[PET-MAD-S 1.6 (machine-learned potential)] Sr₂PdH₄ in I4/mmm: Voigt–Reuss–Hill shear modulus = 21.34 GPa, Young's modulus (Voigt–Reuss–Hill average) = 53.89 GPa, elastic stiffness coefficient c11 = 84.87 GPa, elastic stiffness coefficient c12 = 10.80 GPa, elastic stiffness coefficient c13 = 18.99 GPa, elastic stiffness coefficient c33 = 73.32 GPa
[SevenNet-l3i5 (machine-learned potential)] WTi₅ZrN₇ in R3m: Voigt–Reuss–Hill shear modulus = 84.86 GPa, Young's modulus (Voigt–Reuss–Hill average) = 230.3 GPa, elastic stiffness coefficient c11 = 371.3 GPa, elastic stiffness coefficient c12 = 179.3 GPa, elastic stiffness coefficient c13 = 230.4 GPa, elastic stiffness coefficient c33 = 403.4 GPa
[EAM (force field)] FePd₆Au in P4/mmm: Voigt–Reuss–Hill shear modulus = 48.65 GPa, Young's modulus (Voigt–Reuss–Hill average) = 134.4 GPa, elastic stiffness coefficient c11 = 228.6 GPa, elastic stiffness coefficient c12 = 170.7 GPa, elastic stiffness coefficient c13 = 170.4 GPa, elastic stiffness coefficient c33 = 220.4 GPa
[PET-MAD-S 1.6+D3(BJ) (machine-learned potential)] ZrICl in P1, P1 order: Voigt–Reuss–Hill shear modulus = 14.79 GPa, Young's modulus (Voigt–Reuss–Hill average) = 37.14 GPa, Γ-point frequency of the computational cell's topmost phonon branch = 284.4 cm-1, E − E(C2/m ordering) = 35.52 meV/atom, Hill-averaged Poisson ratio = 0.256
[MACE-MPA-0 (machine-learned potential)] Ag5Pd5Sn2 in Pmm2, Pmm2 order with 58% unlike pairs: Voigt–Reuss–Hill shear modulus = 30.81 GPa, Young's modulus (Voigt–Reuss–Hill average) = 83.79 GPa, energy relative to the Pmmm ordering with 67% unlike pairs = -0.797 meV/atom, Hill-averaged Poisson ratio = 0.360, polycrystalline P-wave velocity = 3.672 km s⁻¹, polycrystalline transverse sound velocity = 1.718 km s⁻¹
[MACE-MPA-0 (machine-learned potential)] Na₂AlFeO₄ in P2/m: Voigt–Reuss–Hill shear modulus = 73.64 GPa, Young's modulus (Voigt–Reuss–Hill average) = 182.9 GPa, Γ-point frequency of the computational cell's topmost phonon branch = 533.9 cm-1, Hill-averaged Poisson ratio = 0.242, polycrystalline P-wave velocity = 7.525 km s⁻¹, polycrystalline transverse sound velocity = 4.391 km s⁻¹
[EAM (force field)] Fe6Pt5Ni in Immm: Voigt–Reuss–Hill shear modulus = 49.09 GPa, Young's modulus (Voigt–Reuss–Hill average) = 135.8 GPa, Hill-averaged Poisson ratio = 0.383, polycrystalline P-wave velocity = 4.131 km s⁻¹, polycrystalline transverse sound velocity = 1.799 km s⁻¹, Debye characteristic temperature from elastic data = 260.7 K
[PET-OMat-S (machine-learned potential)] Sc₂Al₃P₃S₃ in Pmm2: Voigt–Reuss–Hill shear modulus = 11.07 GPa, Young's modulus (Voigt–Reuss–Hill average) = 30.40 GPa, Hill-averaged Poisson ratio = 0.373, polycrystalline P-wave velocity = 4.943 km s⁻¹, polycrystalline transverse sound velocity = 2.223 km s⁻¹, Debye characteristic temperature from elastic data = 257.9 K
[PET-OMAD-S (machine-learned potential)] NaAgTa₂N₄ in C2, ordered C2 structure: Voigt–Reuss–Hill shear modulus = 31.13 GPa, Young's modulus (Voigt–Reuss–Hill average) = 84.30 GPa, Γ-point frequency of the computational cell's topmost phonon branch = 946.4 cm-1, E − E(I4̄ ordering) = -0.809 meV/atom, Hill-averaged Poisson ratio = 0.354, polycrystalline P-wave velocity = 4.236 km s⁻¹
[LDA] tetragonal thallium indium diselenide: Voigt–Reuss–Hill shear modulus = 17.32 GPa, Young's modulus (Voigt–Reuss–Hill average) = 44.76 GPa, elastic stiffness coefficient c11 = 55.23 GPa, elastic stiffness coefficient c12 = 21.64 GPa, elastic stiffness coefficient c13 = 22.29 GPa [experiment: C11 42.11 GPa (single crystal, ultrasonic pulse-echo overlap), C12 12.59 GPa (single crystal, ultrasonic pulse-echo overlap), C13 8.93 GPa (single crystal, ultrasonic pulse-echo overlap)]
[PET-OMat-S (machine-learned potential)] Ge₄Sn₂Te₃Se₃ in C2/m: Voigt–Reuss–Hill shear modulus = 21.50 GPa, Young's modulus (Voigt–Reuss–Hill average) = 51.25 GPa, Hill-averaged Poisson ratio = 0.192, polycrystalline P-wave velocity = 3.120 km s⁻¹, polycrystalline transverse sound velocity = 1.926 km s⁻¹, Debye characteristic temperature from elastic data = 209.8 K
[LDA] zinc aluminum telluride in P4̄2m: Voigt–Reuss–Hill shear modulus = 23.42 GPa, Young's modulus (Voigt–Reuss–Hill average) = 59.19 GPa, elastic stiffness coefficient c11 = 60.97 GPa, elastic stiffness coefficient c12 = 35.36 GPa, elastic stiffness coefficient c13 = 30.22 GPa
[GFN1-xTB (tight binding)] V₅MoC₄ in P4/m: Voigt–Reuss–Hill shear modulus = 57.31 GPa, Young's modulus (Voigt–Reuss–Hill average) = 154.3 GPa, elastic stiffness coefficient c11 = 228.5 GPa, elastic stiffness coefficient c12 = 143.0 GPa, elastic stiffness coefficient c13 = 119.6 GPa, elastic stiffness coefficient c33 = 288.9 GPa
[r2SCAN] gillespite-type SrCrSi₄O₁₀: Voigt–Reuss–Hill shear modulus = 38.42 GPa, Young's modulus (Voigt–Reuss–Hill average) = 102.1 GPa, elastic stiffness coefficient c11 = 205.8 GPa, elastic stiffness coefficient c12 = 93.57 GPa, elastic stiffness coefficient c13 = 62.75 GPa, elastic stiffness coefficient c33 = 108.1 GPa
[HSE06] Ba₂AlO₄ in I4/mmm (remark: doubtful: the run may have ended in a false, metastable or unconverged electronic or spin state): Voigt–Reuss–Hill shear modulus = 48.53 GPa, Young's modulus (Voigt–Reuss–Hill average) = 124.3 GPa, elastic stiffness coefficient c12 = 88.73 GPa, elastic stiffness coefficient c13 = 56.02 GPa
[SevenNet-l3i5 (machine-learned potential)] TiFeAl in I4mm (remark: doubtful: it relaxed to a cell whose proportions differ from the given one's by over 8%): Voigt–Reuss–Hill shear modulus = 53.80 GPa, Young's modulus (Voigt–Reuss–Hill average) = 144.2 GPa, elastic stiffness coefficient c11 = 181.8 GPa, elastic stiffness coefficient c12 = 127.1 GPa, elastic stiffness coefficient c13 = 122.7 GPa, elastic stiffness coefficient c33 = 253.8 GPa
[PET-OMat-S+D3(BJ) (machine-learned potential)] ScGa₃Al₃Sb₇ in R3m: Voigt–Reuss–Hill shear modulus = 22.02 GPa, Young's modulus (Voigt–Reuss–Hill average) = 57.60 GPa, elastic stiffness coefficient c11 = 84.29 GPa, elastic stiffness coefficient c12 = 32.30 GPa, elastic stiffness coefficient c13 = 29.30 GPa, elastic stiffness coefficient c33 = 99.72 GPa
[MACE-MPA-0 (machine-learned potential)] CaNi2AlIn in I-4m2: Voigt–Reuss–Hill shear modulus = 25.10 GPa, Young's modulus (Voigt–Reuss–Hill average) = 67.16 GPa, elastic stiffness coefficient c11 = 96.06 GPa, elastic stiffness coefficient c12 = 45.21 GPa, elastic stiffness coefficient c13 = 59.56 GPa, elastic stiffness coefficient c33 = 103.7 GPa
[MACE-MPA-0 (machine-learned potential)] HfZrNi₄ in P3̄m1: Voigt–Reuss–Hill shear modulus = 62.76 GPa, Young's modulus (Voigt–Reuss–Hill average) = 167.2 GPa, elastic stiffness coefficient c11 = 261.9 GPa, elastic stiffness coefficient c12 = 113.8 GPa, elastic stiffness coefficient c13 = 115.7 GPa, elastic stiffness coefficient c33 = 275.7 GPa
[MACE-MPA-0+D3(BJ) (machine-learned potential)] MgZrS2 in P63/mmc, on the lattice of MgZrSe2: Voigt–Reuss–Hill shear modulus = 31.63 GPa, Young's modulus (Voigt–Reuss–Hill average) = 77.37 GPa, elastic stiffness coefficient c11 = 83.31 GPa, elastic stiffness coefficient c12 = 20.07 GPa, elastic stiffness coefficient c13 = 22.04 GPa, elastic stiffness coefficient c33 = 133.6 GPa
[PET-OMat-S (machine-learned potential)] ScVFe₂C in P4/mmm: Voigt–Reuss–Hill shear modulus = 63.78 GPa, Young's modulus (Voigt–Reuss–Hill average) = 167.1 GPa, elastic stiffness coefficient c11 = 264.2 GPa, elastic stiffness coefficient c12 = 115.9 GPa, elastic stiffness coefficient c13 = 68.41 GPa, elastic stiffness coefficient c33 = 287.6 GPa
[PET-MAD-S 1.6 (machine-learned potential)] MgZn₃S₂Se₂ in Pmm2: Voigt–Reuss–Hill shear modulus = 28.31 GPa, Young's modulus (Voigt–Reuss–Hill average) = 73.98 GPa, Hill-averaged Poisson ratio = 0.307, polycrystalline P-wave velocity = 4.919 km s⁻¹, polycrystalline transverse sound velocity = 2.598 km s⁻¹, Debye characteristic temperature from elastic data = 309.1 K
[PET-OMat-S (machine-learned potential)] Ga6InP6Sb in R3m: Voigt–Reuss–Hill shear modulus = 38.73 GPa, Young's modulus (Voigt–Reuss–Hill average) = 96.97 GPa, elastic stiffness coefficient c11 = 119.5 GPa, elastic stiffness coefficient c12 = 37.54 GPa, elastic stiffness coefficient c13 = 33.56 GPa, elastic stiffness coefficient c33 = 139.0 GPa
[r2SCAN] zinc-blende ZnPo: Voigt–Reuss–Hill shear modulus = 19.76 GPa, Young's modulus (Voigt–Reuss–Hill average) = 51.29 GPa, elastic stiffness coefficient c11 = 59.22 GPa, elastic stiffness coefficient c12 = 33.75 GPa, elastic stiffness coefficient c44 = 26.53 GPa, Hill-averaged Poisson ratio = 0.298
[MACE-MPA-0 (machine-learned potential)] K₂Ag₂TiS₄ in P1: Voigt–Reuss–Hill shear modulus = 6.86 GPa, Young's modulus (Voigt–Reuss–Hill average) = 17.77 GPa, Γ-point frequency of the computational cell's topmost phonon branch = 452.7 cm-1, energy relative to the C222 ordering with 100% unlike pairs = 78.09 meV/atom, Hill-averaged Poisson ratio = 0.296, polycrystalline P-wave velocity = 2.712 km s⁻¹
[MACE-MPA-0 (machine-learned potential)] Be₃ZnS₃Te in Pm: Voigt–Reuss–Hill shear modulus = 32.80 GPa, Young's modulus (Voigt–Reuss–Hill average) = 83.35 GPa, Hill-averaged Poisson ratio = 0.271, polycrystalline P-wave velocity = 5.350 km s⁻¹, polycrystalline transverse sound velocity = 3.001 km s⁻¹, Debye characteristic temperature from elastic data = 379.3 K
[EAM (force field)] TiNi₂Al₅ in I4/mmm (remark: doubtful: it relaxed to a cell whose proportions differ from the given one's by over 8%): Voigt–Reuss–Hill shear modulus = 31.20 GPa, Young's modulus (Voigt–Reuss–Hill average) = 81.72 GPa, elastic stiffness coefficient c11 = 113.3 GPa, elastic stiffness coefficient c12 = 63.50 GPa, elastic stiffness coefficient c13 = 58.14 GPa, elastic stiffness coefficient c33 = 76.32 GPa
[PBEsol] CsHSb₂MoO₉ in P2₁/c: Voigt–Reuss–Hill shear modulus = 16.12 GPa, Young's modulus (Voigt–Reuss–Hill average) = 41.51 GPa, Hill-averaged Poisson ratio = 0.288, polycrystalline P-wave velocity = 3.461 km s⁻¹, polycrystalline transverse sound velocity = 1.889 km s⁻¹
[PBEsol] Y₃InN in Pm3̄m: Voigt–Reuss–Hill shear modulus = 70.10 GPa, Young's modulus (Voigt–Reuss–Hill average) = 168.5 GPa, elastic stiffness coefficient c11 = 193.7 GPa, elastic stiffness coefficient c12 = 44.56 GPa, elastic stiffness coefficient c44 = 67.28 GPa, Hill-averaged Poisson ratio = 0.202
[PET-MAD-S 1.6 (machine-learned potential)] MgGaInSe₂STe in P1: Voigt–Reuss–Hill shear modulus = 18.39 GPa, Young's modulus (Voigt–Reuss–Hill average) = 46.68 GPa, Hill-averaged Poisson ratio = 0.269, polycrystalline P-wave velocity = 3.607 km s⁻¹, polycrystalline transverse sound velocity = 2.027 km s⁻¹, Debye characteristic temperature from elastic data = 221.4 K
[PET-OMat-S (machine-learned potential)] PtAu₄Cu₃ in Pmmm: Voigt–Reuss–Hill shear modulus = 31.81 GPa, Young's modulus (Voigt–Reuss–Hill average) = 89.02 GPa, Hill-averaged Poisson ratio = 0.399, polycrystalline P-wave velocity = 3.470 km s⁻¹, polycrystalline transverse sound velocity = 1.421 km s⁻¹, Debye characteristic temperature from elastic data = 192.2 K
[MACE-MPA-0 (machine-learned potential)] NbHf₂SiC₄ in P3m1: Voigt–Reuss–Hill shear modulus = 38.68 GPa, Young's modulus (Voigt–Reuss–Hill average) = 106.2 GPa, elastic stiffness coefficient c11 = 187.0 GPa, elastic stiffness coefficient c12 = 113.7 GPa, elastic stiffness coefficient c13 = 109.8 GPa, elastic stiffness coefficient c33 = 220.9 GPa